{"formula": "1T-titanium diselenide", "case": "under biaxial strain of -3.6% in the (0001) plane", "xc": "PBE+D3(BJ)", "remark": "without LO-TO splitting", "highest phonon wavenumber at q = 0 (without LO–TO splitting) [cm⁻¹]": 329}
{"formula": "PbCdS2", "sg": "P3m1", "case": "pressurized to 0.5 GPa", "xc": "WC", "me* [m_e]": 0.40}
{"formula": "RuCoPtSi6", "sg": "Imm2", "case": "-0.75% biaxial strain in the (100) plane", "xc": "PBEsol", "volume [Å3/atom]": 14}
{"formula": "ZrTiV2N4", "sg": "P2/m", "xc": "MACE-MPA-0 (machine-learned potential)", "modulus of rigidity (Hill average) [GPa]": 109.6, "Young's modulus E in the Hill approximation [GPa]": 286.1, "Poisson's ratio (Voigt–Reuss–Hill average)": 0.305, "longitudinal sound speed in the polycrystalline material [km s⁻¹]": 7.848, "shear sound speed (polycrystalline) [km s⁻¹]": 4.159, "Debye temperature (elastic) [K]": 648.3}
{"formula": "ScGe2InTe5", "sg": "P3m1", "case": "+0.5% biaxial strain in the (0001) plane", "xc": "rVV10", "volume [Å3/atom]": 30}
{"formula": "B2NSb", "sg": "P-6m2", "xc": "rev-vdW-DF2", "density ρ [g/cm3]": 4.243, "avg. NN distance rNN [Å]": 1.941, "a [Å]": 3.362, "⟨d⟩ from the Sb site to its 3 NNs [Å]": 1.941}
{"formula": "PtPdGe2", "sg": "Pmn21", "case": "+2% uniaxial strain along [100], other dimensions held", "xc": "PBE", "calculated band-gap energy [eV]": 0.0}
{"formula": "alpha-Cs3Sb2Cl9", "sg": "P321", "case": "at 6 GPa", "xc": "HSE06@PBE", "calculated lowest direct band-gap energy E_dir [eV]": 2.457, "measured": "Cs3Sb2Cl9 (orthorhombic beta phase, Pnma) at ambient pressure: optical gap = 2.98 eV (UV-vis diffuse reflectance)"}
{"formula": "ScPb2NbO6", "sg": "Amm2", "case": "under biaxial strain of -2% in the (100) plane", "xc": "PET-OMAD-S (machine-learned potential)", "volume [Å3/atom]": 13}
{"formula": "W2Mo2Ru3Rh", "sg": "Pm", "case": "-3.6% axial strain in the [100] direction", "xc": "r²SCAN", "volume [Å3/atom]": 15}
{"formula": "scandium niobate (ScNbO4)", "sg": "Pmn2_1", "xc": "MACE-MPA-0 (machine-learned potential)", "remark": "without LO-TO splitting", "highest phonon wavenumber at q = 0 (without LO–TO splitting) [cm⁻¹]": 779}
{"formula": "BaSrHf2O6", "sg": "P4/mmm", "case": "at 3 GPa", "xc": "PBEsol", "calculated band-gap energy [eV]": 3.6}
{"formula": "Be12V", "sg": "I4/mmm", "xc": "PBEsol", "density of states within about 0.4 eV of the Fermi energy [states/eV per atom]": 0.230, "DOS spin polarization near EF [%]": -0.04, "highest spin moment of any atom [Bohr magnetons]": 0.396}
{"formula": "CdZnSSe", "sg": "Pmm2", "xc": "r²SCAN", "density ρ [g/cm3]": 5.010, "avg. NN distance rNN [Å]": 2.436, "a [Å]": 4.027, "b-axis length [Å]": 4.078, "c-axis lattice parameter [Å]": 5.830, "⟨d⟩ from the Zn site to its 4 NNs [Å]": 2.415}
{"formula": "W2SSe3", "sg": "P3m1", "case": "+1.5% axial strain in the [1-100] direction", "xc": "GW (G₀W₀@PBEsol)", "calculated band-gap energy [eV]": 1.2}
{"formula": "Sc2AlN3", "sg": "P-3m1", "case": "+1% axial strain in the [1-100] direction", "xc": "HSE06", "calculated band-gap energy [eV]": 1.4}
{"formula": "Pd3Ni3GeSi2", "sg": "P-6", "case": "under biaxial strain of -2% in the (0001) plane", "xc": "PBEsol", "remark": "doubtful", "strain-induced change in total energy [meV atom⁻¹]": 4.969}
{"formula": "CaAgAs", "sg": "P6_3/mmc", "case": "in the SrAgAs lattice", "xc": "LDA", "C44 [GPa]": 17.44, "Poisson's ratio (Voigt–Reuss–Hill average)": 0.265, "longitudinal sound speed in the polycrystalline material [km s⁻¹]": 3.804, "shear sound speed (polycrystalline) [km s⁻¹]": 2.150, "Debye temperature (elastic) [K]": 249.3, "measured": "unstrained CaAgAs (P-62m): Debye temperature = 278 K (single crystal, calorimetric, low-temperature Cp/T fit with T^3 and T^5 terms)"}
{"formula": "Sc2InGaN4", "sg": "Pmm2", "case": "under biaxial strain of +1% in the (001) plane", "xc": "PBE", "volume [Å3/atom]": 12}
{"formula": "PbGeTe2", "sg": "R3m", "xc": "PBE0", "calculated lowest direct band-gap energy E_dir [eV]": 1.392}
{"formula": "MgCdScGa3O8", "sg": "R3m", "xc": "PBEsol", "me* [m_e]": 0.27}
{"formula": "TlBiSe2", "sg": "R-3m", "xc": "PBE", "volume [Å3/atom]": 31}
{"formula": "Ag2InGaTe4", "sg": "I-4", "xc": "PET-MAD-S 1.6+D3(BJ) (machine-learned potential)", "modulus of rigidity (Hill average) [GPa]": 13.39, "Young's modulus E in the Hill approximation [GPa]": 36.56, "C11 [GPa]": 56.04, "C12 [GPa]": 41.02, "C13 [GPa]": 39.56, "C33 [GPa]": 53.26}
{"formula": "Mg3ZnO4", "sg": "P4/mmm", "xc": "rigid-ion Morse (force field)", "bulk modulus B [GPa]": 173}